Calculated properties

In2GaAlO6 [#8], (001) biaxial strain, ε = +4.5% by HSE06@PBE => calculated Eg 2.93 eV
CuCd4Sb3 [P-6m2], at 1 GPa by PBEsol => DOS near EF (about ±0.2 eV) 0.436 states/eV per atom
half-Heusler LuAuSn by r2SCAN => vL (polycrystal) 3.776 km s⁻¹, shear sound speed (polycrystalline) 2.076 km s⁻¹, Debye temperature ΘD from the average sound velocity 238.7 K
Li5CrF8 [#166] by PBE+U => heat of formation -3.17 eV per atom
RuOs [#65] by PBE => DOS near EF (about ±0.2 eV) 1.356 states/eV per atom, mean Fermi velocity ⟨vF⟩ 4.981 10⁵ m/s, spin polarization around the Fermi energy 10.01 %, maximum spin magnetic moment on a single atom 0.642 Bohr magnetons
CaMg2As2 [#164] by PET-OMat-S (machine-learned potential) => elastic tensor component C44 37.84 GPa, Poisson's ratio (Voigt–Reuss–Hill average) 0.210, vL (polycrystal) 5.371 km s⁻¹, shear sound speed (polycrystalline) 3.252 km s⁻¹, Debye temperature ΘD from the average sound velocity 372.2 K
Nb2O5 [#139] by LAK => calculated smallest direct gap 1.587 eV; vs observed: Nb2O5 (orthorhombic, Pbam): band gap 3.5 eV
MgScS2I [#119], in the MgScSe2I lattice by r2SCANh => calculated Eg 3.01 eV
Cu2GaAlO4 [#164], (0001) biaxial strain, ε = -1.2% by HSE06 => calculated Eg 2.94 eV; vs observed: unstrained CuAl0.5Ga0.5O2 (alloy, R-3m): band gap 2.84 eV (optical absorption)
MgO [P42/mnm] by HSE06@PBE => calculated Eg 5.22 eV; vs observed: MgO (Fm-3m): band gap 7.6 eV
Cd6S3Se2Te [#10] by PBEsol => crystallographic density Dx 6.555 g/cm^3, mean nearest-neighbour (NN) spacing 2.678 Å, unit cell dimension a 6.981 Å, cell length b 3.940 Å, c 9.728 Å, conventional unit cell angle β 90.49 °
InGa3B2N6 [#156] by PBEsol => calculated smallest direct gap 0.965 eV
RuCuGa4 [#47] by revPBE => DOS near EF (about ±0.2 eV) 0.351 states/eV per atom
Ag2In [#194] by RPBE => DOS near EF (about ±0.2 eV) 0.224 states/eV per atom
Ru2FeNi [#12], (001) biaxial strain, ε = +2.4% by PW91 => magnetic moment 0.61 μ_B/atom
In2GaAl3P2N4 [#1], (001) biaxial strain, ε = +2.4% by GLLB-SC => calculated smallest direct gap 2.156 eV
LaYO3 [#156], ε_[1-100] = -2.25%, uniaxial by r2SCAN (remark: doubtful: the k-points may have missed a band edge, or a crossing of bands) => calculated Eg 4.52 eV
Ba2TiVS6 [#164], ε_[11-20] = -0.75%, uniaxial by PBEsol => average volume per atom 21.3 Å³/atom
Al2BN3 [P63mc] by LDA => harmonic average of the effective mass of holes over crystal directions 0.792 m₀
SrAu2Se4 [#88] by PBEsol => me* 0.63 m₀
VCoSi [F-43m], +3% biaxial strain in the (001) plane, other dimensions held by PET-OMat-S (machine-learned potential) => E_strained − E_unstrained 30.10 meV per atom, average in-plane stress (tensile positive) 11.37 GPa
Cd2HgS2Se [#156], (0001) biaxial strain, ε = +0.8% by r2SCAN => average volume per atom 27.0 Å³/atom
Pb2SbNbTe6 [#164], in the Ba2SbNbTe6 lattice by PBEsol => mean nearest-neighbour (NN) spacing 2.899 Å, average Pb-site bond length (12 nearest neighbors) 3.819 Å
AgNO3 [#160] by PBE0@PBE => calculated smallest direct gap 4.920 eV
AgCuCl2 [#115] by r2SCAN+D3(BJ) (remark: doubtful: it includes the strain energy of another functional's geometry) => heat of formation -0.45 eV per atom
BaSrW2O8 [#82], (001) biaxial strain, ε = +1.5% by LAK => average volume per atom 16.4 Å³/atom
MoReTe4 [#187], 4 GPa by rVV10 => ΔV/V0 -8.220 %
Nb2Se3Te [#187], P3m1 ordering, 15% unlike pairs by PBE (remark: doubtful: it includes the strain energy of another functional's geometry) => ΔE relative to the P3m1 ordered structure (20% unlike pairs) 5.424 meV per atom
Zr2NbN3 [I4/mmm] by r2SCAN => DOS near EF (about ±0.2 eV) 0.391 states/eV per atom
Pd5IrGeSi2 [#38], (010) biaxial strain, ε = -3% by PET-OMAD-S (machine-learned potential) => E_strained − E_unstrained 14.72 meV per atom, average in-plane stress (tensile positive) -5.820 GPa
Cu3Au-type PdCu3, (001) biaxial strain, ε = +2% by WC+SOC (remark: doubtful) => mean Fermi velocity ⟨vF⟩ 6.940 10⁵ m/s
ZrGa2-type TiAl2, ε_[100] = -2.4%, uniaxial by PET-OMat-S (machine-learned potential) => minimum optical phonon frequency ω_min at the Γ point (imaginary modes negative) 207.1 cm-1